Simulation summary

crystal & space group & case & method & remark & result & measured \\
\hline
LiYNCl & R3m & - & PET-OMat-S+D3(BJ) (machine-learned potential) & without LO-TO splitting & top zone-centre optical mode 452 cm⁻¹ & - \\
As2O5 & Fdd2 & -2.4% biaxial strain in the (100) plane & LDA & - & direction-averaged hole mass m$_{h}$ (harmonic mean) 2.173 m₀; E(ε) − E(0) 3.511 meV/atom; ⟨σ$_{∥}$⟩ (tension positive) -1.713 GPa & - \\
TiNb3CN3 & P4/mmm & - & r2SCAN & - & heat of formation -1.22 eV per atom & - \\
Ta2O5 & Pmmn & - & PBE & - & total energy with respect to the I4/mmm structure -110.0 meV/atom & - \\
Ni$_{4}$AgAuSn$_{2}$ & R3m & - & PET-OMat-S (machine-learned potential) & - & heat of formation 0.06 eV per atom & - \\
Hf3Mn2AlC5 & P63/mmc & - & PBE & - & net magnetic moment μ 0.24 μ_B/atom & - \\
ZrMoS$_{4}$ & - & 2D sheet, in-plane ε$_{xx}$ = ε$_{yy}$ = +1% & PBE & - & valence band maximum below the vacuum level 6.22 eV & - \\
MoSi2-type Au$_{2}$Al & I4/mmm & under uniaxial strain of -3% in the [001] direction & PBE+D3(BJ) & - & electronic DOS in a window of about ±0.2 eV centered on the Fermi energy 0.249 states/eV per atom; mean carrier speed at the Fermi energy 11.28 10⁵ m/s; E(ε) − E(0) 5.161 meV/atom; σ$_{uniaxial}$ (tensile > 0) -2.925 GPa & - \\
ScIn$_{4}$AlN$_{6}$ & Cm & under uniaxial strain of +1% in the [100] direction & PBE & - & lattice parameter a 12.91 Å; b-axis lattice constant 3.476 Å; cell parameter along the c axis 8.227 Å; mass density 5.727 g/cm³; average nearest-neighbor distance 2.071 Å; minimum distance from Al to its nearest neighbors 1.928 Å & - \\
NbRuNiSi2 & I-4m2 & on the lattice of ZrRuNiSi2 & SCAN & - & electronic DOS in a window of about ±0.2 eV centered on the Fermi energy 0.521 states/eV per atom & - \\
RbCrOF3 & Pbam & - & PBE+U & - & average volume per atom 16.8 A^3/atom & - \\
YTaO$_{4}$ (yttrium tantalate) & P$\bar{4}$m2 & - & SevenNet-l3i5+D3(BJ) (machine-learned potential) & - & heat of formation -3.08 eV per atom & YTaO4 (M' monoclinic, P2/c): formation enthalpy -2067 kJ/mol, or -3.571 eV/atom (powder, 298 K, oxide melt solution calorimetry with literature oxide enthalpies) \\